[r2SCAN+rVV10] nickel stannate (R-3): cell volume per atom = 11 Å³/atom
[r2SCAN+U] AcO4V (P21/c): cell volume per atom = 15 Å³/atom
[r2SCAN+rVV10] Bi2LiMgSn2Y2 (P-4m2): cell volume per atom = 26 Å³/atom
[r2SCAN] In3Li2Sn3 (P-3m1): cell volume per atom = 28 Å³/atom
[r2SCAN+rVV10] O3PdZn (C2/m): cell volume per atom = 11 Å³/atom
[r2SCAN+rVV10] CoCsPrS3 (Cmcm): cell volume per atom = 28 Å³/atom
[r2SCAN] Ag6Cu2Si2Zn3 (Pmma): cell volume per atom = 15 Å³/atom
[r2SCAN] As2BiCs4RbSi (P21/m): cell volume per atom = 43 Å³/atom
[r2SCAN] ZnCoS2 (Pmc21): cell volume per atom = 19 Å³/atom
[r2SCAN] AlCo4Fe5 (P4/mmm): cell volume per atom = 11 Å³/atom
[r2SCAN] Ga3GeMgN5 (C2221): cell volume per atom = 11 Å³/atom
[r2SCAN] O12Si3W2 (P321): cell volume per atom = 15 Å³/atom
[r2SCAN] 1T-Ta2CS2 (P-3m1): cell volume per atom = 17 Å³/atom
[r2SCAN] La2O7Rh2 (Fd-3m): cell volume per atom = 13 Å³/atom
[r2SCAN] O9Re2Zn2 (C2/m): cell volume per atom = 16 Å³/atom
[HSE06+D3] (NF3)(CF4) (Cm): cell volume per atom = 16 Å³/atom
[r2SCAN] AlSnSr (P-6m2): cell volume per atom = 29 Å³/atom
[HSE06] Br3O3Ta2 (P4/mmm): cell volume per atom = 30 Å³/atom
[r2SCAN+rVV10] BaLiN (Pnma): cell volume per atom = 18 Å³/atom
[r2SCAN+rVV10] Al2MgN4Si (I-42m): cell volume per atom = 10 Å³/atom
[r2SCANh] cubic lead hafnate: cell volume per atom = 14 Å³/atom; vs expt.: PbHfO3 (Pbam): volume 14.12 Å³/atom (diffraction)
[r2SCAN+rVV10] CaS2Se2SnSr2 (Cm): cell volume per atom = 27 Å³/atom
[r2SCAN] BiO6SnTiTl (F-43m): cell volume per atom = 13 Å³/atom
[r2SCAN+U] Nb2O3Ti (P4/mmm): cell volume per atom = 12 Å³/atom